Computed values

r2SCAN+rVV10 gives a (10$\bar{1}$0)-oriented Rb$_2$LiCrI$_6$ surface (space group No. 164) (20.5 Å film) an ionization potential of 5.5 eV.
SCAN+rVV10 gives a (010)-oriented In$_2$GaP$_2$As surface (space group No. 8) (8.2 Å film) an ionization potential of 5.3 eV.
HSEsol gives the (100) surface of SnPtO4 (space group Cmmm) (6.5 Å film) an ionization potential of 7.7 eV.
vdW-DF3-opt2 gives a (100) film of RbCaSb (about 11 Å thick, with Sr for the outermost Ca) an ionization potential of 3.2 eV.
LDA gives a (010)-oriented SnGeSeTe surface (space group No. 160) (8.3 Å film) an ionization potential of 4.9 eV.
BEEF-vdW gives a (010)-oriented Ba$_2$SrIn$_2$As$_4$ surface (space group No. 12) (8.7 Å film) an ionization potential of 3.4 eV.
PBEsol predicts that a (010) film of Rb$_2$AgNbS$_4$ (about 14 Å thick, with Te for the outermost S) has an ionization potential of 4.8 eV.
LDA gives a sheet of TeSe$_2$ (space group No. 5) (5 layers) an ionization potential of 5.3 eV.
r2SCAN+rVV10 gives a sheet of pyrophyllite dehydroxylate (Al$_2$Si$_4$O$_{11}$) (2 layers) an ionization potential of 7.3 eV.
HSE06 predicts that a (100)-oriented GaAl$_4$AsSb$_4$ surface (space group No. 44) (4.3 Å film) has an ionization potential of 5.6 eV.
r2SCAN+D3(BJ)-ATM predicts that a (010)-oriented ScIn$_4$N$_5$ surface (space group No. 8) (3.5 Å film) has an ionization potential of 4.8 eV.
HISS+SOC gives a (11$\bar{2}$0)-oriented LaAlWO$_6$ surface (space group No. 149) (5.1 Å film) an ionization potential of 9.1 eV.
HSE06 predicts that the (100) surface of In2PAs (space group Pca21) (10.9 Å film) has an ionization potential of 5.3 eV.
HSE06 predicts that a (101)-oriented Rb$_2$TeBr$_6$ surface (space group No. 87) (12.4 Å film) has an ionization potential of 6.6 eV.
PBEsol gives a (100)-oriented BaI$_4$ surface (space group No. 2) (17.2 Å film) an ionization potential of 5.9 eV.
HSE06 predicts that a (010)-oriented MgHg$_2$Te$_3$ surface (space group No. 9) (6.9 Å film) has an ionization potential of 5.5 eV.
r2SCAN gives the (100) surface of Al3B2As5 (space group I-4m2) (3.7 Å film) an ionization potential of 5.3 eV.
vdW-DF-C09 predicts that a vanadium atom occupying a Hf lattice site (next to 2 S and 4 Se) in a sheet of Hf$_2$Zr$_3$S$_7$Se$_3$ (1 in 4) has an ionization potential of 5.8 eV.
HLE16 predicts that a (001)-oriented Tl$_2$ZnF$_4$ surface (space group No. 139) (6.9 Å film) has an ionization potential of 7.5 eV.
HSE06 gives a (110)-oriented LiZrRhSn surface (space group No. 216) (4.5 Å film) an ionization potential of 3.2 eV.
rev-vdW-DF2 gives a sheet of tungstenite (WS$_2$) (space group No. 194) (3 layers) an ionization potential of 5.4 eV. Experiment gives WS2 (R3m) an ionisation energy of 5.74 eV (film, 1 layer).
r2SCAN gives a neutral Se vacancy defect (VSe) (site 1 of 5) in a sheet of TiSn$_4$S$_5$Se$_5$ (30-atom cell) an ionization potential of 5.7 eV.
PBEsol predicts that a (001)-oriented KNaZnSe$_2$ surface (space group No. 15) (5.4 Å film) has an ionization potential of 4.6 eV.
PBEsol predicts that a (11$\bar{2}$0)-oriented LaAuAsH surface (space group No. 156) (13.0 Å film) has an ionization potential of 4.1 eV.
LDA gives a (010)-oriented InGa$_3$PAs$_3$ surface (space group No. 1) (4.0 Å film) an ionization potential of 5.5 eV.
PBEsol gives the (100) surface of CdHgS2 (space group Pna21) (10.8 Å film) an ionization potential of 5.7 eV.
r2SCAN predicts that the (110) facet of tetragonal LiAlSe2 (space group I-42d, tetragonal) (10.3 Å film) has an ionization potential of 6.3 eV.
optPBE-vdW gives a (11$\bar{2}$0)-oriented ZnSiO$_3$ surface (space group No. 160) (11.0 Å film) an ionization potential of 7.1 eV.
r2SCAN gives a (10$\bar{1}$0)-oriented Ag$_2$V$_3$S$_6$Se surface (space group No. 189) (9.4 Å film) (remark: doubtful) an ionization potential of 5.0 eV.
optB88-vdW predicts that a (110)-oriented Ca$_2$W$_2$N$_5$ surface (space group No. 12) (14.0 Å film) has an ionization potential of 2.2 eV.
MS1 predicts that a neutral Br vacancy defect (VBr) (next to 3 Ca) in a sheet of Ca$_2$MnBr$_6$ (27-atom cell) (remark: doubtful) has an ionization potential of 3.2 eV.
rVV10 predicts that a sheet of GaSBr (space group No. 31) (3 layers) has an ionization potential of 6.6 eV.